First-principles data

Q: What does PBEsol give for monoclinic Co₃IrPt₈ intermetallic (#12)?
A: The electronic density of states near the Fermi level (within about 0.4 eV) is 1.172 states/eV per atom, the degree of spin polarisation around EF is -29.66 %, the Hill shear modulus is 115.2 GPa, the Young's modulus (Voigt–Reuss–Hill average) is 303.1 GPa, the highest zone-center phonon frequency of the computed cell is 224.2 cm-1 and the largest single-site spin moment (m_max) is 1.996 Bohr magnetons.

Task: estimate the HSE06 result for tetragonal iron gallium germanide (FeGaGe) (#129).
Answer: electronic density of states near the Fermi level (within about 0.4 eV) 0.301 states/eV per atom

Q: What does r²SCAN give for monoclinic magnesium palladium platinum hydride (Mg₂PdPtH₈) (#12)?
A: The electronic density of states near the Fermi level (within about 0.4 eV) is 0.041 states/eV per atom.

Task: estimate the PBEsol result for hexagonal titanium molybdenum nitride (Ti₅MoN₆) (#189) (same cell size and shape as W₅MoN₆).
Answer: electronic density of states near the Fermi level (within about 0.4 eV) 0.540 states/eV per atom, degree of spin polarisation around EF -3.29 % and largest single-site spin moment (m_max) 0.506 Bohr magnetons

Task: estimate the HISS result for Hf2VMoGa2 (P-4m2).
Answer: electronic density of states near the Fermi level (within about 0.4 eV) 0.534 states/eV per atom and mixing enthalpy with respect to P4/nmm HfVGa and P4/nmm HfMoGa -25.99 meV per atom

Q: What does vdW-DF-C09 give for orthorhombic strontium copper oxide (SrCu₂O₃) (#65) (external pressure of 15 GPa)?
A: The electronic density of states near the Fermi level (within about 0.4 eV) is 0.302 states/eV per atom.

Task: estimate the optB88-vdW result for tetragonal IrRhIn₂ intermetallic (#123).
Answer: electronic density of states near the Fermi level (within about 0.4 eV) 0.495 states/eV per atom and mixing enthalpy with respect to Pm3̄m RhIn and Pm3̄m IrIn -9.878 meV per atom

Q: What does r²SCAN give for orthorhombic SrCoIn₂ intermetallic (#63)?
A: The electronic density of states near the Fermi level (within about 0.4 eV) is 0.871 states/eV per atom and the highest zone-center phonon frequency of the computed cell is 181.4 cm-1.

Q: What does LDA give for spinel MgV2O4 (Fd-3m) (-0.8% uniaxial strain along [001]) (remark: not the ground state)?
A: The electronic density of states near the Fermi level (within about 0.4 eV) is 0.668 states/eV per atom, the degree of spin polarisation around EF is 75.72 % and the largest single-site spin moment (m_max) is 1.940 Bohr magnetons.
Experimentally, MgV2O4 (Fd-3m) has an ordered moment of 0.47 μB (for V, the component along c, at a low temperature, by neutron diffraction, on a single crystal).

Q: What does rev-vdW-DF2 give for orthorhombic ordered W₀.₇₅Mo₁.₂₅Ta (#44)?
A: The electronic density of states near the Fermi level (within about 0.4 eV) is 0.510 states/eV per atom.

Q: What does TM give for tetragonal PtMn intermetallic (#123) ((110)-plane biaxial strain: +2.25%, cell clamped out of plane)?
A: The electronic density of states near the Fermi level (within about 0.4 eV) is 0.455 states/eV per atom and the largest single-site spin moment (m_max) is 3.846 Bohr magnetons.
As measured, unstrained PtMn (P4/mmm) has an ordered moment of 4.3 μB (for Mn, atomically ordered).

Task: estimate the r²SCAN result for orthorhombic Ga₃AsBi₂ (#36) (same cell size and shape as Ga₃AsSb₂).
Answer: electronic density of states near the Fermi level (within about 0.4 eV) 0.052 states/eV per atom

Task: estimate the SCAN result for orthorhombic zirconium molybdenum sulfide (ZrMoS₄) (#59).
Answer: electronic density of states near the Fermi level (within about 0.4 eV) 0.537 states/eV per atom

Q: What does HSE06 give for triclinic NbRuNiCu intermetallic (#2)?
A: The electronic density of states near the Fermi level (within about 0.4 eV) is 0.249 states/eV per atom.

Q: What does HSE06 give for tetragonal Ti₄NiPd intermetallic (#123)?
A: The electronic density of states near the Fermi level (within about 0.4 eV) is 0.556 states/eV per atom.

Task: estimate the SCAN result for orthorhombic ordered MoGe₀.₂₅Si₁.₇₅ (#25).
Answer: electronic density of states near the Fermi level (within about 0.4 eV) 0.097 states/eV per atom